Simulation summary

| Compound | Space group | Case | measured | Method | Result |
|---|---|---|---|---|---|
| In2Al4As5Bi | P3m1, No. 156 | ε_biax = -0.75% in the (0001) plane | - | HSE | computed smallest direct gap 0.486 eV; energy relative to the unstrained cell 1.352 meV/atom; mean in-plane stress, positive in tension -1.108 GPa |
| Mg4CeNdSi4 | I4/mmm, No. 139 | +2.25% [110]/[001] shear strain | - | PET-OMat-S (machine-learned potential) | energy relative to the unstrained cell 1.352 meV/atom; shear stress 0.930 GPa |
| LuRu2GaC | Cmcm, No. 63 | - | - | r²SCAN | density of states within about 0.2 eV of the Fermi level 0.428 states/eV per atom |
| RuCu4Au4 | I4/mmm | - | - | r2SCAN+rVV10 | net magnetic moment 0.17 μB/atom |
| AgSnTlS3 | Cmcm, No. 63 | ε_biax = -1.6% in the (001) plane | - | r²SCAN | volume 23.5 Å³/atom |
| NiVO4 | Imma | +2.4% biaxial strain in the (001) plane | - | HSE | computed band gap 1.38 eV |
| r-TiAl2 | - | ε_biax = +3% in the (001) plane | - | vdW-DF2 | density of states within about 0.4 eV of the Fermi level 0.482 states/eV per atom |
| Zn2Pb4I11Br | Pm, No. 6 | - | - | DD-r2SCANH+SOC | computed smallest direct gap 2.312 eV |
| C9H11NO3 | P1, No. 1 | under an applied pressure of 2 GPa | C9H11NO3 (P1): a = 4.801, b = 6.552, c = 7.505 Å (single crystal, 173 K, single-crystal X-ray diffraction, on the paper's own axes) | rVV10 | lattice constant a 4.613 Å; lattice constant b 6.338 Å; lattice constant c 6.906 Å; density 1.538 g/cm³; mean distance to the nearest neighbour 1.134 Å; shortest distance from N to its first shell of neighbours 1.030 Å |
| ZnInPTe | R3m, No. 160 | in the unit cell of ZnInPSe | - | MACE-MPA-0+D3(BJ) (machine-learned potential) | shear modulus (Hill average) 16.48 GPa; Young's modulus (Hill average) 46.72 GPa; elastic constant C11 129.8 GPa; elastic constant C12 86.45 GPa; elastic constant C13 67.77 GPa; elastic constant C33 146.8 GPa |
| BeFe2Si | P4/mmm, No. 123 | - | - | DFT-LDA | computed band gap 0.00 eV |
| HfNbS4 | P2/m, No. 10 | - | - | HSE06+D3(BJ) | computed band gap 0.00 eV |
| Mn3AuN | P-4m2, No. 115 | - | - | DFT-LDA | computed band gap 0.00 eV |
| In2ZrCl6 | R-3, No. 148 | - | - | rev-vdW-DF2 | formation energy -1.59 eV/atom |
| InSbSSe2 | P3m1, No. 156 | ε_[11-20] = -1%, uniaxial | - | M05-2X | computed band gap 2.84 eV |
| MgGaAlSe2STe | P1, No. 1 | - | - | GGA-PBEsol | formation energy -0.80 eV/atom |
| Ga4Si2TeSe | I-4, No. 82 | under an applied pressure of 2 GPa | - | HSE | computed smallest direct gap 1.482 eV |
| Ga5Al3TeSe7 | P3m1, No. 156 | under an applied pressure of 3 GPa | - | HSE06+D3 | computed band gap 0.92 eV |
| MnCoPd2Cu8 | I4mm, No. 107 | in the unit cell of MnCoPd2Ni8 | - | r²SCAN | mean distance to the nearest neighbour 2.494 Å; mean distance from the Cu site to its 12 nearest neighbours 2.519 Å |
| C22H12Te4 | P-1, No. 2 | - | - | rVV10 | formation energy 0.10 eV/atom |
| Ag2HgGeSe4 | Pmn21, No. 31 | - | - | GGA-PBEsol | formation energy -0.17 eV/atom |
| Re3Ir | Pm-3m | on the lattice of Mn3Ir | - | SevenNet-0 (machine-learned potential) | shear modulus (Hill average) 133.0 GPa; Young's modulus (Hill average) 382.7 GPa; elastic constant C11 1109 GPa; elastic constant C12 993.9 GPa; elastic constant C44 230.1 GPa; Poisson's ratio (Hill average) 0.438 |
| ordered Zr0.5Ti0.5Ir3 | Fm-3m, No. 225 | ε_[001] = +1.6%, uniaxial | - | PET-MAD-S 1.6 (machine-learned potential) | energy relative to the unstrained cell 3.401 meV/atom; uniaxial stress, positive in tension 4.721 GPa |
| ordered K0.5Li1.5S | R-3m, No. 166 | - | - | vdW-DF-C09 | bulk modulus 34 GPa |